We ran GW (G0W0 from PBE) on PbZnSeTe (P3m1) and found that its computed smallest direct gap is 1.993 eV. When GaAl2Sb3 (I-4m2) is calculated with PBE0, the computed smallest direct gap is 2.052 eV. We ran rSCAN on Bi2WO6 (bismuth tungstate) (Cmce) and found that its computed smallest direct gap is 1.194 eV. We ran HSE06@PBE on CdZrO3 (cadmium zirconate) (R3c) (ε_biax = +1% in the (10-10) plane) and found that its computed smallest direct gap is 4.099 eV. When In2Ga2P3As (R3m) is calculated with HSE06, the computed smallest direct gap is 1.062 eV. When Mg2Cd2SSeTe2 (Pmm2) (ε_biax = -0.5% in the (001) plane) is calculated with HSE06@PBE, the computed smallest direct gap is 1.857 eV. We ran GW (G0W0 from PBE) on ordered In0.25Ga0.75N (P-4m2) and found that its computed smallest direct gap is 1.606 eV. When In0.25Ga0.75N (alloy, P63mc) is measured, the band gap is 2.55 eV (film, 105 nm, 295 K, optical transmission). When ScAlO3 (scandium aluminate) (R3c) (with the lattice vectors of GaAlO3) is calculated with GW (G0W0 from PBE), the computed smallest direct gap is 7.708 eV. When SnHfO3 (Pm-3m) (at 6 GPa) is calculated with PBE0@PBE, the computed smallest direct gap is 3.351 eV. We ran revTPSS on CsTlTiF6 (P3m1) and found that its computed smallest direct gap is 4.213 eV. When CaCdI4 (P2/m) is calculated with LDA, the computed smallest direct gap is 2.141 eV. When HfZrO4 (P-4m2) (+1% uniaxial strain along [001]) is calculated with GW (G0W0 from LDA), the computed smallest direct gap is 6.152 eV. When Ga2AlInAsP3 (Cm) is calculated with HSE06, the computed smallest direct gap is 2.268 eV. When GeBi3SbTe7 (P3m1) (ε_biax = -1.5% in the (0001) plane) is calculated with HSE06@PBE, the computed smallest direct gap is 0.673 eV. We ran HSE06@PBE on PbAlS2F (P4/mmm) (shear strain of +2.25% between the [001] and [100] directions) and found that its computed smallest direct gap is 1.306 eV. We ran HSE03 on TiSiO4 (titanium orthosilicate) (Cmmm) (ε_biax = -2.25% in the (010) plane) and found that its computed smallest direct gap is 2.396 eV. When ordered Cd0.5Hg0.5S (P3m1) is calculated with HSE06@PBE, the computed smallest direct gap is 1.135 eV. We ran HSE03 on Sc2Se2Te (R-3m) and found that its computed smallest direct gap is 2.168 eV. When Ga2Al4PAs5 (P3m1) is calculated with r2SCAN, the computed smallest direct gap is 1.536 eV. We ran HSE06@PBE on ilmenite-type lithium niobate (R-3) (ε_biax = +1.2% in the (0001) plane) and found that its computed smallest direct gap is 5.900 eV. Experimentally, unstrained LiNbO3 (R3c) has a smallest direct gap of 4.3 eV (single crystal, 298 K, direct transition). We ran HSE06@PBE on ordered In0.5Ga0.5S (P-3m1) ((0001) plane strained biaxially by +1.5%, remaining dimensions unchanged) and found that its computed smallest direct gap is 1.521 eV. We ran PBE on Sr4HfO6 (R-3c) and found that its computed smallest direct gap is 3.818 eV. When Si2GeN4 (P2_1/m) (uniaxially strained by +1% along [100]) is calculated with HSE06@PBE, the computed smallest direct gap is 5.532 eV. When SnSi2Ge3 (Imm2) is calculated with LDA, the computed smallest direct gap is 0.506 eV. We ran HSE06+D3(BJ) on a 2D form of In2Ga2SeSTe2 and found that its computed smallest direct gap is 2.328 eV. We ran HSE06@PBE on Cs2Ag4Cl4IBr (Pm) (uniaxially strained by -2.4% along [001]) and found that its computed smallest direct gap is 3.339 eV. We ran PBE on CuPt-ordered GaAlAs2 (R3m) (-2.25% uniaxial strain along [0001], other dimensions held) and found that its computed smallest direct gap is 0.905 eV. We ran mBJ on MgCdZn2O4 (P3m1) (at 16 GPa) and found that its computed smallest direct gap is 2.193 eV. When Sc2GeSb2Se7 (P-3m1) is calculated with LDA, the computed smallest direct gap is 0.428 eV. We ran PBEsol on Cu2CdO4 (I4_1/amd) and found that its computed smallest direct gap is 0.750 eV. When Sn3GeSi2N8 (Pm) (under 4 GPa) is calculated with PBEsol, the computed smallest direct gap is 1.303 eV. We ran HSE06@PBE on GeSi2O6 (C2) (uniaxially strained by +1.5% along [001]) and found that its computed smallest direct gap is 6.656 eV.